Q: What does r2SCAN+D3(BJ) give for Ca2SOCl2 (C2)?
A: The theoretical electronic band gap is 2.36 eV.

Task: estimate the HSE12s result for a sheet of Sb2S3 (P-1) (2 layers).
Answer: theoretical electronic band gap 2.90 eV
Experimentally, bulk Sb2S3 (Pnma) has a band gap of 1.78 eV (298 K, direct).

Q: What does vdW-DF3-opt1 give for the (001) surface of Ti5Co6Ni (Immm) (17.8 Å film)?
A: The theoretical electronic band gap is 0.00 eV.

Task: estimate the r2SCAN result for the (11-20) facet of AgInSe2 (R3m, No. 160) (t_film = 8.6 Å).
Answer: theoretical electronic band gap 1.01 eV
Experimentally, bulk AgInSe2 (I-42d) has a band gap of 1.18 eV.

Q: What does HSE06 give for the (110) facet of Ru2Ni2Cu (I4/mmm, No. 139) (t_film = 3.7 Å)?
A: The theoretical electronic band gap is 0.00 eV.

Task: estimate the HSE12s result for the (001) surface of GdVO4 (I41/a) (8.5 Å film).
Answer: theoretical electronic band gap 4.59 eV

Task: estimate the HSE06 result for the (110) surface of MnO2 (I4/m) (13.7 Å film) (remark: not the ground state).
Answer: theoretical electronic band gap 1.65 eV
In experiments on bulk MnO2 (α, I4/m), the band gap is 1.3 eV.

Task: estimate the r2SCAN+D3(BJ) result for TiP2O6F2 (P-3, No. 147).
Answer: theoretical electronic band gap 3.62 eV

Q: What does HSE06 give for the (100) facet of Au4InSnSb2 (I4/mmm, No. 139) (t_film = 14.1 Å)?
A: The theoretical electronic band gap is 0.00 eV.

Q: What does HSE06+D3 give for a two-dimensional structure of Hf5SSe8Te (Cm, No. 8) (2 monolayers)?
A: The theoretical electronic band gap is 1.10 eV.

Task: estimate the HSE06 result for YMn3AlGa3O12 (R-3, No. 148) (remark: not the ground state).
Answer: theoretical electronic band gap 4.52 eV

Q: What does r2SCAN give for a (100) thin film of NbFe4B2 (≈8-Å-thick layer with the outermost Fe substituted by Os, indices in the ordered crystal's lattice basis)?
A: The theoretical electronic band gap is 0.00 eV.

Q: What does GW (G0W0 from PBEsol) give for ScBN2 (P3m1, No. 156)?
A: The theoretical electronic band gap is 2.95 eV.

Task: estimate the HSE06 result for the (100) facet of Pt4Pd4Bi (I4/mmm, No. 139) (t_film = 4.2 Å).
Answer: theoretical electronic band gap 0.00 eV

Q: What does r2SCAN give for Mg5Zr3Ta (Imm2)?
A: The theoretical electronic band gap is 0.00 eV.

Q: What does HSE06 give for the (001) facet of Hf2CuSi4 (Cmcm, No. 63) (t_film = 5.5 Å)?
A: The theoretical electronic band gap is 0.00 eV.

Q: What does HSE06 give for the (10-10) facet of TaAgS2 (P6_3/mmc, No. 194) (t_film = 14.2 Å)?
A: The theoretical electronic band gap is 0.00 eV.

Q: What does MS-B86bl give for Mg5LaY2 (Fmmm)?
A: The theoretical electronic band gap is 0.00 eV.

Task: estimate the HSE12 result for the (110) facet of Ti2Fe (I4/mmm, No. 139) (t_film = 8.3 Å).
Answer: theoretical electronic band gap 0.00 eV

Task: estimate the HSE06 result for the (110) facet of Al2AsBi (I-42d, No. 122) (t_film = 8.5 Å).
Answer: theoretical electronic band gap 1.28 eV

Task: estimate the r2SCAN+D3(BJ)-ATM result for KLaS2 (R-3m, No. 166).
Answer: theoretical electronic band gap 2.99 eV
When KLaS2 (R-3m) is measured, the band gap is 3.82 eV (doped, band edge in photoluminescence excitation).

Q: What does r2SCAN+D3(BJ) give for a sheet of HfTiSSe3 (Pm) (2 layers)?
A: The theoretical electronic band gap is 0.15 eV.

Q: What does HSE06 give for Tl2SeCl2Br4 (I4/m, No. 87)?
A: The theoretical electronic band gap is 2.39 eV.

Task: estimate the HISS result for the (11-20) facet of BaMg2Au (R3m, No. 160) (t_film = 4.8 Å).
Answer: theoretical electronic band gap 0.00 eV